We ran DD-r2SCANH with spin-orbit coupling on antifluorite Na₂Te (on the r2SCAN+rVV10 structure) and found that its theoretical E_g (direct) is 3.66 eV.
We ran OFR2 on triclinic AgBiP₂S₆ (P1̄, no. 2) and found that its theoretical E_g (direct) is 1.36 eV. Experimentally, it has a band gap of 1.7 eV (powder, 295 K, diffuse reflectance).
We ran r2SCAN0 on cubic Ag₃PO₄ (P4̄3n, no. 218) and found that its theoretical E_g (direct) is 2.97 eV.
When cubic NiO (Fm3̄m, no. 225) is calculated with rVV10, the theoretical E_g (direct) is 1.22 eV. As measured, NiO (R-3m) has a band gap of 4.0 eV (powder, O K-edge x-ray emission and absorption).
When cubic perovskite CsCaCl₃ (Pm3̄m, no. 221) (on the r2SCAN+rVV10 structure) is calculated with an optimally tuned hybrid with spin-orbit coupling, the theoretical E_g (direct) is 9.21 eV.
We ran an optimally tuned hybrid with spin-orbit coupling on strontiofluorite (SrF₂) (on the r2SCAN structure) and found that its theoretical E_g (direct) is 12.15 eV.
When CdSiP2 (I-42d) (on the r2SCAN structure) is calculated with evGW0, the theoretical E_g (direct) is 2.24 eV. Experiment gives it a smallest direct gap of 2.75 eV (chalcopyrite, 300 K, electroreflectance).
When orthorhombic CsLu₇Se₁₁ (Cmce, no. 64) is calculated with RPBE, the theoretical E_g (direct) is 1.83 eV.
When Ca4PrO(BO3)3 (Cm) is calculated with B3LYP (remark: 4f levels left out), the theoretical E_g (direct) is 6.30 eV.
When rock-salt PbTe (Fm-3m) is calculated with revPBE, the theoretical E_g (direct) is 0.93 eV. In experiments on it, the smallest direct gap is 0.32 eV (rocksalt, 300 K).
When orthorhombic Ba₂YInTe₅ (Cmc2₁, no. 36) is calculated with B3LYP, the theoretical E_g (direct) is 1.83 eV. When it is measured, the band gap is 1.36 eV (powder, diffuse reflectance).
We ran r2SCAN with spin-orbit coupling on orthorhombic BaLa₂In₂S₇ (Pbam, no. 55) (on the r2SCAN structure) and found that its theoretical E_g (direct) is 1.76 eV.